{"compound": "zinc-blende cadmium selenide", "method": "revPBE+D3", "enthalpy of formation [eV per atom]": -0.51, "measured": "CdSe (α, P63mc): formation enthalpy = -147.7 kJ/mol (298.15 K, second-law evaluation, Knudsen effusion vapour pressure)"}
{"compound": "MnWO4", "space_group": "P2/c", "system": "on the r2SCAN+U structure", "method": "G0W0@HSE06", "computed minimum direct band gap [eV]": 4.09}
{"compound": "monoclinic hexaindium heptasulfide", "space_group": "#11", "method": "rVV10", "a-axis length [Å]": 9.290, "unit-cell parameter b [Å]": 3.969, "c-axis length [Å]": 17.418, "unit cell parameter beta [°]": 101.85, "measured": "a = 9.088 Å (on the paper's own axes)"}
{"compound": "cubic potassium hydride", "space_group": "#225", "method": "r2SCANh", "enthalpy of formation [eV per atom]": -0.29, "measured": "formation enthalpy = -58 kJ/mol (298 K, calorimetry)"}
{"compound": "tetragonal zinc phosphide", "method": "HSE06 hybrid DFT", "cell volume per atom [Å³/atom]": 18.7, "measured": "volume = 18.59 Å³/atom (diffraction)"}
{"compound": "cubic Laves phase LuAl2", "space_group": "Fd-3m", "method": "HSE06 hybrid DFT", "enthalpy of formation [eV per atom]": -0.53}
{"compound": "B2 CoTi", "method": "vdW-DF-cx", "net magnetic moment μ [Bohr magnetons per atom]": 0.38}
{"compound": "A15 trimolybdenum silicide", "space_group": "#223", "method": "AM05", "modulus of elasticity in shear (isotropic) [GPa]": 144, "orientation-averaged Young's modulus [GPa]": 367, "polycrystalline Poisson's ratio ν": 0.275, "elastic tensor component C11 [GPa]": 514, "elastic tensor component C12 [GPa]": 151, "elastic tensor component C13 [GPa]": 151, "measured": "Young's modulus = 294.2 GPa (293 K), C11 = 505 GPa (single crystal, nanoindentation)"}
{"compound": "delafossite palladium cobaltate", "method": "PBE+D3", "enthalpy of formation [eV per atom]": -0.85}
{"compound": "B1 ytterbium arsenide", "method": "HSE06 hybrid DFT", "cell volume per atom [Å³/atom]": 24.3, "measured": "volume = 23.12 Å³/atom (diffraction)"}
{"compound": "hcp thulium", "method": "vdW-DF2", "a-axis length [Å]": 3.603, "c-axis length [Å]": 5.604, "measured": "a = 3.537, c = 5.562 Å (hcp, 293 K)"}
{"compound": "rutile iron(II) fluoride", "method": "revPBE+D3", "remark": "D3 may have made this false", "enthalpy of formation [eV per atom]": -1.89, "measured": "formation enthalpy = -711.3 kJ/mol (298 K)"}
{"compound": "chalcopyrite copper aluminum ditelluride", "method": "r2SCAN meta-GGA", "cell volume per atom [Å³/atom]": 27.4}
{"compound": "orthorhombic Ba3Er2P4S16", "space_group": "#60", "method": "DFT (PBEsol)", "cell volume per atom [Å³/atom]": 24.0, "measured": "volume = 24.56 Å³/atom (293 K, diffraction)"}
{"compound": "cubic zinc cobaltite", "space_group": "#227", "method": "rev-vdW-DF2", "computed minimum direct band gap [eV]": 0.80, "measured": "ZnCo2O4 (Fd-3m): band gap = 1.3 eV (film, x-ray photoemission and absorption with optical spectroscopy)"}
{"compound": "ReO3-type scandium fluoride", "method": "MS2", "elastic tensor component C33 [GPa]": 252, "elastic tensor component C44 [GPa]": 18.4, "elastic tensor component C66 [GPa]": 18.4}
{"compound": "tetragonal RhTi", "space_group": "#123", "method": "optB86b-vdW", "a-axis length [Å]": 2.940, "c-axis length [Å]": 3.393, "measured": "a = 4.173 Å (CuAu type)"}
{"compound": "BeSO4", "space_group": "I-4", "method": "r2SCAN+rVV10", "atomization energy per atom [eV per atom]": 5.08}
{"compound": "RTA (rubidium titanyl arsenate)", "method": "HSE06 hybrid DFT", "enthalpy of formation [eV per atom]": -2.23}
{"compound": "cubic nickel disulfide", "method": "HSE06 hybrid DFT", "spin magnetic moment μ_S on the nickel atom [μB]": 1.52, "measured": "ordered moment = 1.17 μB (for Ni)"}
{"compound": "Sn2P2S6", "space_group": "Pc", "system": "on the r2SCAN structure", "method": "LC-ωPBE", "computed minimum direct band gap [eV]": 7.38}
{"compound": "rhombohedral As3Sn4", "space_group": "#166", "method": "MS2", "remark": "the same as without the splitting, since it is a metal in MS2", "highest Γ-point phonon frequency including LO-TO splitting [cm-1]": 165}
{"compound": "AlCNb2 MAX phase", "space_group": "#194", "method": "DFT (PBE)", "modulus of elasticity in shear (isotropic) [GPa]": 115, "orientation-averaged Young's modulus [GPa]": 284, "polycrystalline Poisson's ratio ν": 0.228, "elastic tensor component C11 [GPa]": 313, "elastic tensor component C12 [GPa]": 90.7, "elastic tensor component C13 [GPa]": 117, "measured": "shear modulus = 117 GPa (polycrystal, ultrasonic speeds of sound), Young's modulus = 286 GPa, Poisson's ratio = 0.21"}
{"compound": "zircon-type ZrSiO4", "method": "PBE+D3", "remark": "of the electrons alone, at long wavelengths", "refractive index n": 2.04, "n_max − n_min": 0.0541, "measured": "refractive index = 1.923 (zircon, at 589 nm, approximate), size of the birefringence = 0.059 (zircon, at 589 nm)"}
{"compound": "monoclinic Mo4O15Y2", "space_group": "#14", "system": "structure relaxed at the r²SCAN level", "method": "DD-r2SCANH with spin-orbit coupling", "computed minimum direct band gap [eV]": 6.26}
{"compound": "2H-WSe2", "space_group": "P63/mmc", "method": "vdW-DF3-opt2", "a-axis length [Å]": 3.296, "c-axis length [Å]": 13.033, "measured": "a = 3.282, c = 12.96 Å (2H hexagonal, quoted from earlier work)"}
{"compound": "cubanite (CuFe2S3)", "space_group": "#62", "method": "LAK", "spin magnetic moment μ_S on the iron atom [μB]": 3.46, "measured": "ordered moment = 3.2 μB (for Fe, roughly)"}
{"compound": "pyrochlore Y2Ti2O7", "space_group": "Fd-3m", "method": "HSE06+D3", "enthalpy of formation [eV per atom]": -3.57, "measured": "formation enthalpy = -3870 kJ/mol (powder, 298.15 K, oxide melt solution calorimetry)"}
{"compound": "tetragonal ordered In0.5Al0.5P", "space_group": "#122", "method": "SCAN", "cell volume per atom [Å³/atom]": 22.8}
{"compound": "cubic perovskite CsCaCl3", "space_group": "Pm-3m", "method": "PBE+D3", "enthalpy of formation [eV per atom]": -2.46}
{"compound": "orthorhombic Ba2BiInS5", "space_group": "#36", "method": "B3LYP", "computed minimum direct band gap [eV]": 3.01}
{"compound": "D024 HfPd3", "space_group": "P63/mmc", "method": "BLYP", "enthalpy of formation [eV per atom]": -0.84, "measured": "formation enthalpy = -354 kJ/mol"}